Computed values

compound  symmetry  experiment  functional  result
Mg<sub>2</sub>CdS<sub>3</sub>  C2/m, #12  -  hybrid DFT (HSE06)  theoretical minimum direct band gap 2.66 eV
Ca<sub>3</sub>PbSe<sub>4</sub>  P2/c, #13  -  hybrid DFT (HSE06)  theoretical minimum direct band gap 3.39 eV; theoretical band gap with SOC 2.79 eV
(H3O)NO3  R3  -  hybrid DFT (HSE06)  theoretical minimum direct band gap 5.89 eV
Na<sub>2</sub>VCl<sub>6</sub>  P-3, #147  -  hybrid DFT (HSE06)  theoretical minimum direct band gap 2.33 eV
Ag<sub>2</sub>CdGeS<sub>4</sub>  Pmn2<sub>1</sub>, #31  Ag2CdGeS4 (orthorhombic, Pna2_1, Pna21): band gap = 2.32 eV; Ag2CdGeS4 (Pna21): band gap = 2.32 eV (UV/vis/NIR diffuse reflectance)  hybrid DFT (HSE06)  theoretical minimum direct band gap 1.79 eV; theoretical band gap with SOC 1.78 eV
AlHSiO<sub>4</sub>  P2/m, #10  -  hybrid DFT (HSE06)  theoretical minimum direct band gap 7.53 eV
ordered ZrSe<sub>0.5</sub>S<sub>1.5</sub>  R-3m, #166  -  hybrid DFT (HSE06)  theoretical minimum direct band gap 0.88 eV
ZnBeSe<sub>2</sub>  Pmc2<sub>1</sub>, #26  -  HSEsol  theoretical minimum direct band gap 3.29 eV; theoretical band gap with SOC 3.22 eV; density 4.96 g cm⁻³; energy relative to competing phases 30 meV per atom
Be<sub>8</sub>Se<sub>9</sub>  C2, #5  -  hybrid DFT (HSE06)  theoretical minimum direct band gap 3.15 eV
Zr3GeO8  I-42m  -  hybrid DFT (HSE06)  theoretical minimum direct band gap 5.93 eV
CsYTi2O6  P4/mmm  -  hybrid DFT (HSE06)  theoretical minimum direct band gap 4.28 eV
InSbS<sub>3</sub>  Pnma, #62  -  HSE06+D3  theoretical minimum direct band gap 2.16 eV; theoretical band gap with SOC 2.01 eV; density 4.92 g cm⁻³; energy relative to competing phases -12 meV per atom